Simulation summary

DFT-HSE06 gives FeLi4P2 (Immm, orthorhombic) a mean density of states in a window of roughly ±0.2 eV centred on EF of 0.201 states/eV per atom, a spin polarization near EF of 8.42 % and a max. atomic spin moment ms of 3.026 Bohr magnetons.
DFT-PBEsol predicts that Al4Au2PtPdSr2 (Amm2, orthorhombic) has a computed VBM–CBM gap of 0.00 eV.
DFT-PBEsol predicts that SnVTi2 (Cmcm, orthorhombic) has an E_form of -0.28 eV/atom.
PET-MAD-S 1.6 (machine-learned potential) predicts that HgBe4SeTe4 (Cm) (at 4.5 GPa) has a cell volume per atom of 21.9 A^3/atom.
r²SCAN+D3(BJ) predicts that α-CF4 (at 1.5 GPa) (remark: doubtful: two programs disagree under rVV10) has a cell volume per atom of 11.1 A^3/atom. As measured, CF4 (C2/c) at ambient pressure has a volume of 13.28 Å³/atom (diffraction).
r²SCAN+D3(BJ) predicts that Pt2SnS2Se4 (P3m1, trigonal) (+1.2% uniaxial strain along [1-100]) has a lattice constant a of 3.730 angstrom, a c lattice constant of 16.45 angstrom, a crystallographic density Dx of 7.503 g/cm3, an average nearest-neighbor distance of 2.526 angstrom, a distance from tin to the closest atom in its first coordination shell of 2.589 angstrom and a distance from tin to the furthest atom in its first coordination sphere of 2.687 angstrom.
r²SCAN+SOC gives Np2KTe6 (Immm, orthorhombic) (+2% biaxial strain in the (001) plane) (remark: doubtful: the k-mesh, or the interpolation on it, may be too coarse) a max. atomic spin moment ms of 3.323 Bohr magnetons.
PET-OMat-S (machine-learned potential) predicts that Hf5Si2N3 (R-3m, rhombohedral) has a bulk modulus B of 178 GPa.
DFT-HSE06 gives α-Ga2O3 (+6.75% shear strain between [11-20] and [1-100]) a computed VBM–CBM gap of 4.44 eV. In experiments on unstrained Ga2O3 (α, corundum, R-3c), the band gap is 5.1 eV.
DFT-PBEsol predicts that Al2Ga3InN6 (C222, orthorhombic) (-2% biaxial strain in the (001) plane) has an E_strained − E_unstrained of 7.274 meV per atom and an average in-plane stress (tensile positive) of -5.127 GPa.
r²SCAN+D3(BJ)+SOC gives C2H6Se6 (P21/c, monoclinic) (-1.5% uniaxial strain along [010]) a reciprocal of the direction-averaged inverse hole effective mass of 1.826 m_0, an E_strained − E_unstrained of 0.116 meV per atom and a σ (uniaxial, tension positive) of -0.139 GPa.
DFT-HSE06 gives GaPd2Zr (P63/mmc, hexagonal) a mean density of states in a window of roughly ±0.2 eV centred on EF of 0.480 states/eV per atom.